Crystal  Symmetry  Method  Result  observed
pyrite-type RhSe2  Pa-3  revPBE+D3  unit cell dimension a 5.980 Å  a = 6.002 Å (pyrite, 66.7 at.% Se, X-ray powder diffraction)
mixed-valence perovskite AuCsI3  -  B3LYP  unit cell dimension a 8.805 Å; c lattice constant 12.961 Å  a = 8.285, c = 12.085 Å (tetragonal distorted perovskite, single crystal, 298 K, single-crystal X-ray diffraction)
marcasite RuP2  -  B3LYP  unit cell dimension a 5.144 Å; b-axis length 5.962 Å; c lattice constant 2.936 Å  a = 5.117, b = 5.891, c = 2.871 Å (diffraction, on the paper's own axes)
2H-MoSe2  P63/mmc  PBEsol  unit cell dimension a 3.270 Å  a = 3.288, c = 12.925 Å (2H hexagonal, powder, 300 K, X-ray pair distribution function refinement)